Calculated properties

Formula & Space group & Case & Theory & Remark & Result & expt. \\
\hline
tetragonal Ga$_4$Si & I4/m & - & HISS & without LO-TO splitting & highest-frequency Γ mode without LO–TO splitting 172 cm⁻¹ & - \\
β-tellurium(VI) oxide & - & -0.8% uniaxial strain along [0001] & DD-PBE0 & - & theoretical E$_{gap}$ 3.3 eV & unstrained TeO3 (R-3c): optical gap = 3.1 eV (at an unstated temperature, by diffuse reflectance) \\
CdB2O4 & Cccm & -1.6% uniaxial strain along [100] & r2SCAN & - & softest optical mode frequency at q = 0 (negative if unstable) 47.25 cm⁻¹; average high-frequency dielectric constant 3.253; long-wavelength refractive index n$_∞$ averaged over polarisation directions 1.804 & - \\
trigonal MgTe (magnesium telluride) & P$\bar{3}$m1 & - & MS1 & - & theoretical E$_{gap}$ 2.5 eV & MgTe (phase not stated): band gap = 3.49 eV \\